{"formula": "orthorhombic ordered Hg₀.₅Zn₀.₅Se", "sg": "Pmc2₁, No. 26", "xc": "GGA-PBEsol", "volume [Å³/atom]": 25.4}
{"formula": "RbTaSCl4", "sg": "C2", "xc": "r2SCAN+D3(BJ)+SOC", "formation energy [eV/atom]": -1.77}
{"formula": "Nb5Rh", "sg": "P2/m", "xc": "HISS", "volume [Å³/atom]": 16.9}
{"formula": "trigonal NaPtO₆I", "sg": "P312, No. 149", "xc": "HSE", "calculated band gap [eV]": 3.76}
{"formula": "monoclinic Sc₄TiO₈", "sg": "C2/m, No. 12", "xc": "rigid-ion Morse (force field)", "remark": "doubtful: it relaxed to a cell whose proportions differ from the given one's by over 8%", "shear modulus (Hill average) [GPa]": 56.36, "Young's modulus (Hill average) [GPa]": 147.8, "Poisson's ratio (Hill average)": 0.311, "longitudinal speed of sound in a polycrystal [km/s]": 7.758, "transverse speed of sound in a polycrystal [km/s]": 4.059, "elastic Debye temperature [K]": 570.8}
{"formula": "hexagonal Ba₂Al₃Si", "sg": "P6̄m2, No. 187", "xc": "PET-OMAD-S (machine-learned potential)", "shear modulus (Hill average) [GPa]": 26.96, "Young's modulus (Hill average) [GPa]": 66.11, "elastic constant C11 [GPa]": 86.08, "elastic constant C12 [GPa]": 31.20, "elastic constant C13 [GPa]": 20.17, "elastic constant C33 [GPa]": 57.35}
{"formula": "KNa2PO3S", "sg": "Cm", "case": "-1.5% biaxial strain in the (001) plane, other dimensions held", "xc": "DD-RSH-CAM", "calculated band gap [eV]": 7.62}
{"formula": "orthorhombic Mg₃HfZr₂Ni₆", "sg": "Immm, No. 71", "xc": "r2SCAN+rVV10", "volume [Å³/atom]": 14.7}
{"formula": "tetragonal CsNaOsO₄", "sg": "I4̄, No. 82", "case": "-0.5% biaxial strain in the (100) plane", "xc": "r²SCAN", "static dielectric constant": 4.4}
{"formula": "orthorhombic KAlH₂", "sg": "Cmcm, No. 63", "xc": "GGA-PBEsol", "remark": "doubtful", "hole mass (harmonic mean over directions) [m_e]": 0.327}
{"formula": "cubic Ra₂LaMoO₆", "sg": "Fm3̄m, No. 225", "case": "-1.5% biaxial strain in the (001) plane", "xc": "HSE", "density of states within about 0.2 eV of the Fermi level [states/eV per atom]": 0.319, "energy relative to the unstrained cell [meV/atom]": 6.822, "mean in-plane stress, positive in tension [GPa]": -4.672}
{"formula": "B2 TiCo", "sg": "Pm3̄m, No. 221", "case": "+4.5% shear strain between [001] and [110]", "xc": "GGA-PBEsol", "lowest optical phonon at the zone centre (negative if imaginary) [cm⁻¹]": 226.3}
{"formula": "anti-NiAs-type niobium(III) nitride", "case": "-1.5% uniaxial strain along [1-100]", "xc": "r²SCAN", "volume [Å³/atom]": 10.6, "experiment": "unstrained NbN (P63/mmc): volume 10.55 Å³/atom (diffraction)"}
{"formula": "hexagonal HfTi₅N₆", "sg": "P6̄m2, No. 187", "xc": "r²SCAN", "resistivity from phonons at 300 K (in the basal plane) [μΩ cm]": 37.57, "resistivity from phonons at 300 K (along c) [μΩ cm]": 12.82, "electron-phonon coupling constant λ": 0.497, "electrons' mean free path at 300 K [nm]": 5.784}
{"formula": "monoclinic TeSe₂", "sg": "C2/m, No. 12", "case": "-1% uniaxial strain along [001]", "xc": "r2SCANh", "calculated band gap [eV]": 0.82}
{"formula": "TaNb2AlB8", "sg": "P6/mmm", "xc": "r²SCAN", "lattice constant a [Å]": 3.055, "lattice constant c [Å]": 13.44, "density [g/cm³]": 7.338, "mean distance to the nearest neighbour [Å]": 1.977}
{"formula": "rhombohedral CaMgBiCl", "sg": "R3̄m, No. 166", "xc": "HSE06+D3", "volume [Å³/atom]": 27.8}
{"formula": "Fr2NaAlF6", "sg": "Fm-3m", "xc": "LDA+SOC", "calculated band gap [eV]": 5.83}
{"formula": "NbMoAs2", "sg": "P3m1", "xc": "PET-OMat-S (machine-learned potential)", "lowest optical phonon at the zone centre (negative if imaginary) [cm⁻¹]": 97.52}
{"formula": "tetragonal Ca₂ZnO₂ClBr", "sg": "I4mm, No. 107", "xc": "SevenNet-l3i5+D3(BJ) (machine-learned potential)", "bulk modulus [GPa]": 56}
{"formula": "rhombohedral Be₂CdZn₂S₅", "sg": "R3m, No. 160", "case": "+1% biaxial strain in the (11-20) plane", "xc": "r2SCAN+D4", "volume [Å³/atom]": 18.5}
{"formula": "rhombohedral MgPt₂Zn₂Ga₂", "sg": "R3̄m, No. 166", "xc": "HSE", "remark": "doubtful: it includes the strain energy of another functional's geometry", "formation energy [eV/atom]": -0.64}
{"formula": "rhombohedral Sc₃Sb₂", "sg": "R3̄m, No. 166", "case": "on the lattice of Sc3Bi2", "xc": "HSE", "lowest optical phonon at the zone centre (negative if imaginary) [cm⁻¹]": 26.48}
{"formula": "orthorhombic columbium (Nb)", "sg": "Fddd, No. 70", "case": "at 3 GPa", "xc": "PET-MAD-S 1.6 (machine-learned potential)", "remark": "without LO-TO splitting", "highest zone-center phonon [cm-1]": 205}